DFT results

Compound & Space group & Case & Theory & Remark & Result & experiment \\
\hline
Mo$_2$N & No. 166 & - & SOGGA & - & average volume per atom 11.7 Å^3/atom & Mo2N (I41/amd): volume 11.76 Å³/atom (diffraction) \\
AlB$_3$Ga$_2$N$_2$P$_4$ & No. 8 & +1.5% biaxial strain in the (001) plane, other dimensions held & PET-OMAD-S (machine-learned potential) & without LO-TO splitting & highest optical phonon frequency at Γ 874 cm^-1 & - \\
delafossite CuO$_2$Y & No. 166 & - & PET-OMat-S (machine-learned potential) & - & average volume per atom 15.6 Å^3/atom & - \\
MgTiPd2 & Immm & - & PBEsol & - & density of states within about 0.4 eV of the Fermi energy 0.850 states/eV per atom; maximum zone-centre phonon frequency ω$_{max}$ of the modelled cell 303.2 cm^-1 & - \\
GaInTe$_2$ & No. 156 & +1.2% biaxial strain in the (0001) plane & PET-OMat-S+D3(BJ) (machine-learned potential) & - & lowest ω$_{opt}$(Γ) (< 0 if imaginary) 19.97 cm^-1 & - \\
scheelite-type CaO$_4$W & - & -0.75% biaxial strain in the (001) plane & PBEsol & without LO-TO splitting & highest optical phonon frequency at Γ 909 cm^-1 & unstrained CaO4W (scheelite, I41/a): highest zone-centre phonon 912 cm⁻¹ (single crystal, Raman, Ag mode) \\
Ag$_2$In$_2$Se$_3$Te & No. 5 & - & PBEsol+D3 & - & E$_{form}$ -0.29 eV atom⁻¹ & - \\
ClO$_6$PtRb & No. 149 & - & r2SCAN & without LO-TO splitting & highest optical phonon frequency at Γ 749 cm^-1 & - \\
Ag$_2$AuSe$_4$TiTl & No. 111 & - & r2SCAN & - & computed direct band gap 1.713 eV & - \\
AuNb$_7$ & No. 123 & - & HSE06 & without LO-TO splitting & highest optical phonon frequency at Γ 248 cm^-1 & - \\
Be$_2$LiNaP$_2$ & No. 164 & - & PBEsol & - & incompressibility 55 GPa & - \\
Sn3Si2 & I41/amd & - & MACE-MPA-0 (machine-learned potential) & - & lowest ω$_{opt}$(Γ) (< 0 if imaginary) 33.69 cm^-1 & - \\